{"formula": "silver bismuth titanium oxide AgBiTi2O6", "sg": "#146", "xc": "HSE06 hybrid DFT", "mean atomic volume [Å3/atom]": 11.9}
{"formula": "titanium technetium silicide TiTc2Si", "sg": "#225", "case": "(211) slab", "xc": "r2SCAN meta-GGA", "surface energy [J m-2]": 2.45}
{"formula": "pilsenite (Bi4Te3)", "sg": "R-3m", "xc": "HSE06 with spin-orbit coupling", "HSE06+SOC band gap [eV]": 0.00, "HSE06 topological band gap [eV]": 0.00}
{"formula": "aluminum niobium oxide AlNbO3", "sg": "#2", "case": "(11-1) slab", "xc": "r2SCAN meta-GGA", "surface energy [J m-2]": 1.02}
{"formula": "CsAg3Hg2SnAs4Te2Se10", "sg": "#5", "xc": "HSE06 hybrid DFT", "computed minimum vertical gap between the valence and conduction bands [eV]": 1.76, "computed fundamental gap including spin–orbit effects [eV]": 1.64}
{"formula": "BaCd2Zn2Se5", "sg": "P-4m2", "xc": "HSE06 hybrid DFT", "computed band gap [eV]": 2.21}
{"formula": "Ni2Sc8N8H", "sg": "#12", "xc": "Meep, on r2SCAN", "extinction ratio of the wire grid at 193 nm [dB]": 32.9, "wire-grid transmission for the passed polarisation at 193 nm [%]": 27}
{"formula": "(10-17)-oriented intermetallic NbW3 surface", "sg": "#166", "xc": "r2SCAN meta-GGA", "surface energy [J m-2]": 3.71}
{"formula": "BeScAlSnO6", "sg": "#33", "xc": "r2SCAN meta-GGA", "D_calc [g cm⁻³]": 4.80, "cohesive energy of the solid [eV atom⁻¹]": 6.01}
{"formula": "yttrium copper oxide YCuO2", "sg": "#13", "measured": "YCuO2 (phase not stated): optical gap 3.5 eV", "xc": "r2SCAN+U", "computed minimum vertical gap between the valence and conduction bands [eV]": 2.37, "computed fundamental gap including spin–orbit effects [eV]": 2.36}
{"formula": "intermetallic DyMg2Rh3", "sg": "#139", "xc": "r2SCAN meta-GGA", "electrical resistivity at 300 K [μΩ·cm]": 8.9}
{"formula": "strontium lanthanum bismuth selenide SrLa5BiSe7", "sg": "#1", "xc": "r2SCAN meta-GGA", "mean atomic volume [Å3/atom]": 28.3}
{"formula": "intermetallic LuYCo4", "sg": "#216", "xc": "r2SCAN meta-GGA", "E_form [eV atom⁻¹]": -0.14}
{"formula": "intermetallic RuRh3Be16Al4", "sg": "#156", "xc": "r2SCAN, Reuss's bound at 300 K", "BR (300 K, r2SCAN) [GPa]": 164.8}
{"formula": "neodymium zinc germanide Nd2Zn6Ge3", "sg": "#189", "measured": "volume 18.75 Å³/atom (diffraction)", "xc": "r2SCAN, at 300 K with vibrations", "r2SCAN volume at 300 K including vibrational effects [Å3/atom]": 18.85}
{"formula": "iridium silicide Ir3Si2", "sg": "#164", "xc": "r2SCAN meta-GGA", "shear modulus G [GPa]": 115, "modulus of elasticity [GPa]": 302}
{"formula": "Be2NiSiSe4", "sg": "#82", "xc": "r2SCAN meta-GGA", "net magnetization [μB/atom]": 0.00}
{"formula": "K2Hg2Cd4Te7", "sg": "P42nm", "xc": "HSE06 hybrid DFT", "net magnetization [μB/atom]": 0.00}
{"formula": "KBa3Bi4O12", "sg": "P-42m", "xc": "r2SCAN+rVV10", "net magnetization [μB/atom]": 0.00}
{"formula": "anatase TiO2", "measured": "smallest direct gap 3.98 eV (anatase, experiment quoted from earlier work), density 3.9 g/cm³ (anatase, theoretical density)", "xc": "r2SCANh", "computed minimum vertical gap between the valence and conduction bands [eV]": 3.74, "D_calc [g cm⁻³]": 3.91, "E_hull (compound itself excluded from the hull) [meV atom⁻¹]": -156}
{"formula": "YBiZrO4Se", "sg": "#160", "xc": "HSE06 with spin-orbit coupling", "Rashba contribution to the spin texture at the valence band edge (HSE06) [%]": 0.00}
{"formula": "KBO2", "sg": "R-3c", "case": "wavelength: 193, thickness: 1200, diameter: 40, bias: 3, gap: HSE06, bands: semilocal", "xc": "a photodiode's simulation (drift-diffusion, with HSE06's gap and AMSET on r2SCAN's bands)", "bandwidth (BW) as a photodiode [GHz]": 0.31, "QE (λ = 193 nm) [%]": 12, "bandwidth-efficiency product (BEP) [GHz]": 0.04, "saturation photocurrent density [A/cm²]": 74.1}
{"formula": "LiAlGeSi6As2", "sg": "P21/m", "xc": "r2SCAN meta-GGA", "net magnetization [μB/atom]": 0.00}
{"formula": "gadolinium scandium nitride GdScN2", "sg": "#166", "xc": "r2SCAN meta-GGA", "remark": "the magnetic order is undecided", "max. atomic moment [Bohr magnetons]": 6.90, "magnetisation μ0M [T]": 1.53, "FM stabilisation energy against the most favourable competing order [meV per magnetic atom]": 1}
{"formula": "Be2(NH3)B2N2F4", "sg": "#146", "xc": "r2SCAN+rVV10", "net magnetization [μB/atom]": 0.00}
{"formula": "calcium zinc antimonide CaZnSb2", "sg": "#139", "xc": "r2SCAN meta-GGA", "shear modulus G [GPa]": 25, "modulus of elasticity [GPa]": 64}
{"formula": "sodium gallium tin phosphide NaGaSnP2", "sg": "#186", "case": "temperature: 300", "xc": "HSE06 hybrid DFT", "BTE-calculated κ_latt in the direction of easiest heat flow at 300 K (DFT-HSE06) [W m⁻¹ K⁻¹]": 6.00, "average isotopically pure lattice thermal conductivity at 300 K (BTE, HSE06) [W m⁻¹ K⁻¹]": 4.57, "τ_4ph⁻¹/τ_tot⁻¹ for heat-carrying phonons at T = 300 K (HSE06, Boltzmann equation) [%]": 17.3, "cutoff MFP giving half of the total lattice thermal conductivity at 300 K by the BTE with the HSE06 hybrid functional [nm]": 24.8, "κ_lat (a axis, 300 K, HSE06 BTE) [W m⁻¹ K⁻¹]": 6.00, "HSE06 phonon thermal conductivity in the b direction at 300 K from Boltzmann transport theory [W m⁻¹ K⁻¹]": 6.00}
{"formula": "Be2AlF7", "sg": "P312", "xc": "r2SCAN meta-GGA", "shear modulus G [GPa]": 39, "modulus of elasticity [GPa]": 95}
{"formula": "LaYTi2O5S2", "sg": "#129", "xc": "r2SCAN meta-GGA", "shear modulus G [GPa]": 62, "modulus of elasticity [GPa]": 160}
{"formula": "Ga8Te7Se5", "sg": "P1", "xc": "DD-r2SCANH with spin-orbit coupling", "DD-r2SCANH minimum direct gap minus fundamental gap [eV]": 0.05}
{"formula": "magnesium tungsten oxide Mg3WO6", "sg": "#146", "xc": "r2SCAN+U", "bulk elastic modulus [GPa]": 156}
{"formula": "zinc hafnium titanium nitride Zn2HfTiN4", "sg": "#7", "xc": "at 0 K, PBEsol", "largest linear electro-optic coefficient at constant strain [pm/V]": 20.74, "max. n³r^S [pm/V]": 663.9, "highest ratio of constant-strain n³r to relative permittivity along the field [pm/V]": 11.03}